Simulation summary

[PBE] PtCrO2 (R-3m) (remark: not the ground state): mass density = 10.10 g/cm^3, nearest-neighbor distance averaged over all atoms = 1.994 Å, lattice parameter along the a axis = 2.952 Å, unit-cell parameter c = 18.25 Å, average Pt-site bond length (2 nearest neighbors) = 2.029 Å
[GLLB-SC] BaPbTi2O6 (Amm2), at 9 GPa: electron band mass = 0.81 m₀
[r²SCAN] PtSSe, isolated sheet (remark: doubtful): IP = 6.62 eV
[PBE+D3(BJ)] ReNbMo2S8 (P-6m2): formation energy per atom = -0.90 eV per atom
[MACE-MPA-0+D3(BJ) (machine-learned potential)] β-InSe: shear modulus (VRH average) = 14.24 GPa, aggregate Young's modulus Y (VRH) = 36.85 GPa, elastic stiffness c11 = 66.49 GPa, elastic stiffness c12 = 26.20 GPa, elastic stiffness c13 = 11.87 GPa, elastic stiffness c33 = 45.28 GPa
[GW (G0W0 from PBEsol)] Sn2ZrTiO6 (P4mm): computed electronic band gap = 2.93 eV
[MACE-MPA-0 (machine-learned potential)] tetragonal TiWCo2 (P4/mmm): formation energy per atom = -0.13 eV per atom
[PBE] trigonal Ti2CrN3 (P-3m1), under uniaxial strain of +4.5% in the [0001] direction: DOS within ~0.2 eV of EF = 0.476 states/eV per atom, DOS spin polarization near EF = 10.12 %, largest on-site spin moment = 2.425 μB, elastic strain energy = 19.50 meV per atom, applied uniaxial stress (σ > 0 for tension) = 15.56 GPa
[LDA] trigonal MgZn3O4 (P3m1), (11-20) biaxial strain, ε = +1%: electron band mass = 0.20 m₀
[EAM (force field)] CoAgCu3 (Imm2) (remark: doubtful: it relaxed to a cell whose proportions differ from the given one's by over 8%; without LO-TO splitting): highest Γ-point phonon frequency = 254 1/cm
[MACE-MPA-0 (machine-learned potential)] cubic SnSi7 (P-43m), (001) biaxial strain, ε = +1%: elastic strain energy = 1.690 meV per atom, mean in-plane stress σ∥ (positive = tensile) = 1.211 GPa
[LDA] Cu2WS4, isolated sheet: IP = 5.88 eV
[PBEsol] tetragonal BaInSb (I4_1md), at the lattice parameters of BaInAs: DOS within ~0.2 eV of EF = 0.323 states/eV per atom
[rev-vdW-DF2] tetragonal Mn2AsCl (P4mm): lattice parameter along the a axis = 3.902 Å, unit-cell parameter c = 5.329 Å, mass density = 4.507 g/cm^3, nearest-neighbor distance averaged over all atoms = 2.427 Å
[PBEsol] orthorhombic RbV2O5 (Pmmn): computed electronic band gap = 0.26 eV
[GFN1-xTB (tight binding)] trigonal Si3Ge2Sn (P3m1), under uniaxial strain of -2% in the [1-100] direction: mean atomic volume = 23.9 Å3/atom
[r²SCAN] monoclinic Ge2Sb2Te5 (Cm): mean atomic volume = 31.8 Å3/atom
[PBE] cubic VCo2Ge (Fm-3m): mass density = 8.309 g/cm^3, nearest-neighbor distance averaged over all atoms = 2.502 Å, lattice parameter along the a axis = 5.779 Å, average Ge-site bond length (8 nearest neighbors) = 2.502 Å
[SevenNet-l3i5 (machine-learned potential)] monoclinic Cd2Cu2S3Se (Cm): lowest optical-branch frequency at the BZ center (negative for an imaginary mode) = 40.74 1/cm
[LDA] rutile-type SiO2, +4.5% [001]/[110] shear strain: computed electronic band gap = 5.53 eV [experiment: unstrained SiO2 (P42/mnm): optical gap 8.75 eV (single crystal, 290 K, optical absorption threshold)]
[revTPSS] rhombohedral In4GaP2Sb3 (R3m), under uniaxial strain of +1.6% in the [0001] direction: computed electronic band gap = 0.00 eV
[PBE] tetragonal SnSiC2 (P-4m2): lowest optical-branch frequency at the BZ center (negative for an imaginary mode) = 237.5 1/cm
[vdW-DF2] trigonal PdAu6AgIn2 (P3m1), at 1 gigapascals (remark: doubtful): DOS within ~0.2 eV of EF = 0.332 states/eV per atom
[LDA] HfTaC2 (P4/mmm): mean atomic volume = 11.3 Å3/atom